Computed values

monoclinic hafnium titanate (space group P2_1/m), (010)-oriented surface, 3.6 Å thick film | PBE | computed Eg (direct) 3.923 eV
rhombohedral BiSbSeTe2 (space group R3m), free-standing 2D crystal, layer count 2 | PBE+D3(BJ) | cleavage energy Ecl 0.5 J/m²
alpha-SnSe (space group Pnma), sheet, 1 layer | r²SCAN | computed band-gap energy 1.4 eV; vs experiment: SnSe (alpha phase, Pnma): band gap 1.4 eV (few layers, film, 6 layers, 4.2 K, scanning tunneling spectroscopy)
ZrTaC2 (space group R-3m), Ti substituting for Ta, 1 in 7 | PBE | cell parameter a 3.232 Å | cell length c 15.91 Å | average of the 6 shortest interatomic distances from the doping site 2.243 Å | change in cell volume per atom -0.444 %
orthorhombic Rb2PtS2 (space group Immm) | PBE | cell parameter a 3.689 Å | b 7.376 Å | cell length c 10.02 Å | ρ_calc 5.242 g/cc | avg. NN distance rNN 2.809 Å | smallest interatomic separation 2.394 Å; vs experiment: a = 3.64, b = 7.33, c = 9.87 Å (diffraction, on the paper's own axes)
tetragonal SiC3 (space group P-4m2) | MEAM (force field) | atomic volume 7 Å³/atom
monoclinic WMoSe2Te2 (space group Pm) | PBE+D3(BJ) | average interlayer spacing 6.739 Å
monoclinic In4BrClI2 (space group Cm) | PET-OMat-S (machine-learned potential) | GH 4.60 GPa | Young's modulus E in the Hill approximation 12.05 GPa | ω_max(Γ) of the simulation cell 112.1 1/cm | energy relative to the composition-weighted average of In2ClI and In2BrI in their C2/m forms 1.630 meV/atom | Hill-averaged Poisson ratio 0.309 | longitudinal sound velocity vl (polycrystalline) 1.876 km/s